PdNi2AgIn6 (Pm); SG4; calculated band-gap energy 0.0 eV
KBrI6 (R-3m); HSE06; CBM effective mass 0.23 m_e
MnAl3 (P4_2/mnm), (001) in-plane biaxial strain of +0.8%; PET-OMat-S (machine-learned potential); strain-induced change in total energy 0.824 meV atom⁻¹; average of the two in-plane principal stresses (tension taken as positive) 1.010 GPa
InGaAl8As4P6 (Pm), -1.5% biaxial strain in the (001) plane; HSE06; distance from Al to its farthest first-shell neighbor 2.462 Å; lattice strain perpendicular to the (001) planes 0.793 %
TaIr3Al2 (P4/mmm), under 10 GPa pressure; HSE06; volume per atom 14 Å³ per atom
In2Ga5P5Sb2 (R3m); SevenNet-0 (machine-learned potential); shear modulus (VRH average) 21.24 GPa; Young's modulus E in the Hill approximation 56.23 GPa; elastic tensor component C11 86.44 GPa; elastic tensor component C12 39.56 GPa; elastic tensor component C13 34.67 GPa; elastic tensor component C33 88.35 GPa
alpha-Mg2V2O7; r²SCAN+D3(BJ)-ATM; volume per atom 12 Å³ per atom; vs expt.: volume = 11.74 Å³/atom (diffraction)
CoGe2 (P42/mnm); HSEsol+SOC; calculated band-gap energy 0.0 eV; vs expt.: CoGe2 (phase not stated): band gap = 0 eV (metallic, no gap)
Zn2SnGeP4 (C2), chemically ordered, I-4; PBEsol; volume per atom 21 Å³ per atom
Ba2TiSnO6 (P4/mmm); PBEsol; volume per atom 13 Å³ per atom
ilmenite ZnSnO3, uniaxial strain ∥ [0001]: -3%, transverse dimensions constant; rigid-ion Morse (force field); strain-induced change in total energy 7.790 meV atom⁻¹; uniaxial tensile stress (negative in compression) -7.649 GPa
CdSe (Cmcm); LDA; average DOS within approximately ±0.2 eV of the Fermi level 0.074 states/eV per atom
Cu3VS4 (I-42m); PBEsol; formation energy from the elements -0.5 eV/atom
BaEuCu2Se2F2 (P4mm); r2SCAN (remark: doubtful: it includes the strain energy of another functional's geometry); formation energy from the elements -2.2 eV/atom
LaMnAl (Imma); PBEsol; volume per atom 20 Å³ per atom
Mn2CoS2O4 (Cm), -1.6% uniaxial strain along [010]; PBEsol+DMFT; largest persistent d-electron local moment in the paramagnet 3.025 μB; maximum equal-time d-shell moment 3.241 μB
CoC4N2H4Br2 (Cmmm), cell parameters taken from CoC4N2H4Cl2; HISS; largest on-site spin moment 0.887 μB
TiGeSe (P4/nmm), uniaxial strain ∥ [100]: +1%, transverse dimensions constant; r2SCAN; mean distance to the closest neighbouring atom 2.666 Å; minimum first-shell distance around Ti 2.718 Å; distance from Ti to its farthest first-shell neighbor 2.838 Å
Mn3Fe2Co2 (R3m), (0001) in-plane biaxial strain of -0.5%; HSE06; average DOS within approximately ±0.2 eV of the Fermi level 0.819 states/eV per atom; strain-induced change in total energy 1.170 meV atom⁻¹; average of the two in-plane principal stresses (tension taken as positive) -3.947 GPa
TaWMo2Se8 (P-6m2), (0001) in-plane biaxial strain of -3%; rev-vdW-DF2; volume per atom 20 Å³ per atom
TiNi2Al5 (I4/mmm); BLYP; average DOS within approximately ±0.2 eV of the Fermi level 0.328 states/eV per atom
C24H12F6 (P-1); HSE06+D3(BJ) (remark: doubtful: it includes the strain energy of another functional's geometry); formation energy from the elements -0.2 eV/atom
stannite Cu2HgSnSe4 (I-42m), +1% biaxial strain in the (001) plane; r2SCAN; volume per atom 25 Å³ per atom; vs expt.: unstrained Cu2HgSnSe4 (I-42m): volume = 24.25 Å³/atom (diffraction)
Sc3BiO7 (Cmcm), cell parameters taken from Y3BiO7; r2SCAN; mean distance to the closest neighbouring atom 2.133 Å; avg. 1NN shell distance (Sc site) 2.375 Å
Cu3BrI2 (Imm2); PBEsol; hole effective mass (harmonic mean over directions) 0.424 m_e; shear modulus (VRH average) 15.28 GPa; Young's modulus E in the Hill approximation 41.60 GPa; Poisson's ratio (Hill) 0.361; polycrystalline longitudinal sound velocity 3.461 km s⁻¹
RhGa (P2_13), (001) in-plane biaxial strain of +1%; r2SCAN; volume per atom 14 Å³ per atom; vs expt.: unstrained RhGa (Pm-3m): volume = 13.55 Å³/atom (diffraction)
BaCdO2 (P4/mmm); OFR2; average DOS within approximately ±0.2 eV of the Fermi level 0.188 states/eV per atom; Fermi-surface average of v_F 2.667 10⁵ m/s
C10H8Br2Cl2N2Pd (P-1), under 2 GPa pressure; LDA (remark: doubtful); hole effective mass (harmonic mean over directions) 3.151 m_e
ScTaCo (P4/nbm); MACE-MPA-0 (machine-learned potential); volume per atom 17 Å³ per atom
Nb5Te2 (I4/mmm), +2% biaxial strain in the (001) plane, other dimensions held; rev-vdW-DF2; average DOS within approximately ±0.2 eV of the Fermi level 0.883 states/eV per atom; average of the two in-plane principal stresses (tension taken as positive) 4.886 GPa
Zr5Ti3Co2Ag6 (I4mm), under 5 GPa pressure; EAM (force field); volume per atom 18 Å³ per atom
Sc2FeGaC (P4/mmm); r²SCAN+rVV10; volume per atom 15 Å³ per atom